DFT results

## Ga2MgN4Sn (space group I-42m)
r²SCAN results
unit cell dimension a: 4.643 Å
cell length c: 9.333 Å
ρ: 5.589 g/cm3
⟨dNN⟩: 1.992 Å

## AlB2P3 (space group P3m1)
r²SCAN results
average volume per atom: 14.4 Å3/atom

## Al4NiRhRu2 (space group Pmm2), uniaxially strained by -3% along [100], zero transverse strain
HISS results
density of states within about 0.2 eV of the Fermi energy: 0.139 states/eV per atom
strain-induced change in total energy: 15.19 meV atom⁻¹
applied uniaxial stress (σ > 0 for tension): -13.07 GPa

## Sc2GaAl2N5 (space group R-3m)
GGA-PBEsol results
electron band mass: 0.38 mₑ

## NiPd2Ti (space group P4/mmm), P = 3 GPa
r²SCAN results
unit cell dimension a: 3.804 Å
cell length c: 3.728 Å
ρ: 9.832 g/cm3
⟨dNN⟩: 2.663 Å
shortest Ni nearest-neighbour distance: 2.663 Å
distance from Ni to its farthest first-shell neighbor: 2.690 Å

## As2Ga5P2Sb (space group R3m), under biaxial strain of +1% in the (10-10) plane, other dimensions fixed
GGA-PBEsol results
lowest zone-center optical phonon frequency (negative if imaginary): 38.55 cm^-1

## scheelite-type BaMoO4, +1.5% (001) biaxial strain
vdW-DF3-opt1 results
average volume per atom: 16.6 Å3/atom
observed: unstrained BaMoO4 (I41/a): volume 16.67 Å³/atom (298 K, diffraction)

## AlI8InY2 (space group P-1)
DFT-LDA results
compression modulus: 15 GPa